DFT results

lanthanum ruthenium silicide (LaRuSi) [P6$_{3}$/mmc] was studied in PET-OMAD-S (machine-learned potential), where its average volume per atom equals 20.9 Å³/atom. As measured, LaRuSi (P4/nmm) has a volume of 20.92 Å³/atom (diffraction). Within HSE06@PBE, BN [F-43m] (at 20 GPa) is found to have a calculated bandgap energy of 5.90 eV. In the lab, BN (zincblende, F-43m) at ambient pressure shows a band gap of 6.4 eV (300 K, indirect). Within PBEsol, GaScIn2N4 [I-4m2] is found to have an average volume per atom of 11.5 Å³/atom. Within PBE, IrRhAl$_{2}$ intermetallic [P4/mmm] is found to have an average volume per atom of 13.6 Å³/atom. Within PBEsol, TiIrAl2 [I-4m2] is found to have a mass density of 8.401 g/cm³, an average distance from each atom to its closest neighbor of 2.735 Å, a lattice parameter along the a axis of 3.885 Å, a length of lattice vector c of 7.701 Å and a ⟨d⟩ from the Ir site to its 12 NNs of 2.739 Å. cubic InP [F-43m] (+1.5% uniaxial strain along [001]) was studied in PBEsol, where its mass density equals 4.745 g/cm³, its average distance from each atom to its closest neighbor equals 2.550 Å, its shortest bond length from In to its first coordination sphere equals 2.550 Å, its maximum first-shell In–neighbour separation r$_{max}$ equals 2.550 Å and its average strain perpendicular to the loading direction equals -0.526 %. Measurements on unstrained InP (F-43m) find a density of 4.79 g/cm³ (300 K). Within r2SCAN, sodium zinc germanide (NaZnGe) [P4/nmm] (remark: doubtful) is found to have a DOS within ~0.2 eV of E$_{F}$ of 0.284 states/eV per atom. Si2As2O [Cmc21] was studied in PBEsol, where its electron effective mass m* equals 0.37 mₑ. alpha-B$_{6}$O (-1% biaxial strain in the (0001) plane) was studied in PBEsol, where its elastic strain energy equals 3.447 meV/atom and its mean biaxial stress (tension positive) equals -7.383 GPa. Within PET-OMAD-S (machine-learned potential), niobium vanadium carbide (NbVC) [P3m1] is found to have a C44 of 47.15 GPa, a ν$_{VRH}$ of 0.345, a longitudinal acoustic velocity (polycrystalline average) of 6.497 km/s, a polycrystalline shear wave velocity of 3.161 km/s and a Debye temperature derived from elastic moduli of 459.1 K. Within GFN1-xTB (tight binding), β-GaN is found to have an average volume per atom of 12.9 Å³/atom. When GaN (P63mc) is measured, the volume is 11.52 Å³/atom (diffraction). Within PBE, barium nitride (Ba$_{2}$N) [R-3m] (at 0.5 GPa) is found to have a calculated bandgap energy of 0.00 eV. Experimentally, Ba2N (R-3m) at ambient pressure has a band gap of 0 eV (metallic, no gap). zinc oxide (ZnO) [F-43m] (+1.2% uniaxial strain along [110]) was studied in PBEsol, where its mass density equals 5.720 g/cm³, its average distance from each atom to its closest neighbor equals 1.972 Å, its shortest bond length from Zn to its first coordination sphere equals 1.972 Å, its maximum first-shell Zn–neighbour separation r$_{max}$ equals 1.973 Å and its average strain perpendicular to the loading direction equals -0.460 %. In the lab, unstrained ZnO (zincite, P63mc) shows a density of 5.6 g/cm³. Within PBEsol, NbHfCN [P3m1] is found to have a Debye temperature derived from elastic moduli of 572.4 K. Within SevenNet-l3i5 (machine-learned potential), HfZrCAs [P3m1] (remark: doubtful: it relaxed to a cell whose proportions differ from the given one's by over 8%) is found to have a C44 of 54.94 GPa, a ν$_{VRH}$ of 0.352, a longitudinal acoustic velocity (polycrystalline average) of 5.209 km/s, a polycrystalline shear wave velocity of 2.488 km/s and a Debye temperature derived from elastic moduli of 327.9 K. ordered SrSe$_{0.75}$S$_{0.25}$ [Pm-3m] was studied in PET-OMAD-S (machine-learned potential), where its polycrystalline shear wave velocity equals 2.538 km/s and its Debye temperature derived from elastic moduli equals 273.1 K. NbWCSi [Pmm2] was studied in PET-OMat-S (machine-learned potential), where its lowest optical-branch frequency at the BZ center (negative for an imaginary mode) equals 117.2 cm-1. Within LDA (VWN), cesium potassium antimonide (CsK$_{2}$Sb) [Fm-3m] (at 1.5 GPa) is found to have a calculated bandgap energy of 1.28 eV. Experimentally, CsK2Sb (cubic, Fm-3m) has a band gap of 1.0 eV (p-type photocathode). Within PBEsol, ordered Ga$_{0.5}$In$_{0.5}$N [I-42d] is found to have a C13 of 131.0 GPa, a C33 of 206.4 GPa, a C44 of 112.0 GPa, a ν$_{VRH}$ of 0.295, an empirical Vickers hardness estimate of 11.39 GPa and a longitudinal acoustic velocity (polycrystalline average) of 6.248 km/s. rock-salt BaTe [Fm-3m] (-2% biaxial strain in the (001) plane) was studied in HSEsol, where its calculated minimum direct band gap equals 2.465 eV. rock-salt YN [Fm-3m] was studied in r2SCAN, where its average volume per atom equals 14.6 Å³/atom. In experiments on YN (Fm-3m), the volume is 14.50 Å³/atom (diffraction). Ru2RhAg [P3m1] was studied in PBE, where its average volume per atom equals 14.8 Å³/atom. IrSn$_{2}$ intermetallic [Fm-3m] was studied in PW91, where its average volume per atom equals 22.3 Å³/atom. In experiments on IrSn2 (Fm-3m), the volume is 21.22 Å³/atom (diffraction). NaIn intermetallic [Fd-3m] (+1.2% biaxial strain in the (001) plane) was studied in PBEsol (remark: doubtful), where its basal-plane ρ$_{e}$-ph at room temperature equals 24.96 micro-ohm cm, its 300 K lattice-scattering resistivity along c equals 27.80 micro-ohm cm and its EPC constant λ equals 0.316. Ga$_{2}$InPSb$_{2}$ [I-4m2] was studied in r2SCAN, where its calculated minimum direct band gap equals 0.226 eV. AlScNAs [P3m1] was studied in MACE-MPA-0 (machine-learned potential) (remark: without LO-TO splitting), where its top zone-centre optical mode equals 583 cm-1. Within PBE, RhPt intermetallic [P4/mmm] is found to have an average volume per atom of 14.9 Å³/atom. Within PET-MAD-S 1.6 (machine-learned potential), CdGeN$_{2}$ [R-3m] is found to have a lowest optical-branch frequency at the BZ center (negative for an imaginary mode) of 105.5 cm-1, a mean κ$_{lat}$ (T = 300 K) of 6.922 W m⁻¹ K⁻¹, a κ$_{lat}$ ⊥ c at room temperature of 7.415 W m⁻¹ K⁻¹, a κ$_{ph}$ ∥ c at room temperature of 5.937 W m⁻¹ K⁻¹ and an average lattice thermal conductivity of the isotopically pure crystal at room temperature of 7.054 W m⁻¹ K⁻¹. Within PBEsol, NbTa2C3 [P-3m1] is found to have a C33 of 579.3 GPa, a C44 of 269.3 GPa, an unscreened plasma energy averaged over polarisation directions of 7.541 eV, a basal-plane Drude plasma energy ħω_p of 7.576 eV, an intraband plasma frequency ω$_{p}$ (E ∥ c) of 7.470 eV and a product of resistivity and electron mean free path, averaged over directions of 7.426 10⁻¹⁶ Ω m². W [Im-3m] (+1% biaxial strain in the (111) plane) was studied in PBE, where its DOS within ~0.2 eV of E$_{F}$ equals 0.450 states/eV per atom, its ⟨v$_{F}$⟩ equals 8.065 10⁵ m/s, its unscreened plasma energy averaged over polarisation directions equals 7.630 eV, its basal-plane Drude plasma energy ħω_p equals 7.588 eV, its intraband plasma frequency ω$_{p}$ (E ∥ c) equals 7.713 eV and its product of resistivity and electron mean free path, averaged over directions equals 8.315 10⁻¹⁶ Ω m². When W (Im-3m) is measured, the product of resistivity and mean free path is 10.1 10⁻¹⁶ Ω m² (film, by Fuchs' model, Fuchs-Sondheimer fit of resistivity against thickness). When unstrained W (Im-3m) is measured, the plasma energy is 6.4 eV and the plasma energy is 6.2 eV (295 K, Drude fit). zinc-blende CdTe [F-43m] (-2% uniaxial strain along [111]) was studied in revTPSS, where its calculated minimum direct band gap equals 0.827 eV. Measurements on unstrained CdTe (zincblende, F-43m) find a band gap of 1.43 eV (298 K). Within PBE+D4, Zn$_{2}$CdSSe$_{2}$ [I-4m2] (on the lattice of MgZn2SSe2) is found to have an electron effective mass m* of 0.11 mₑ.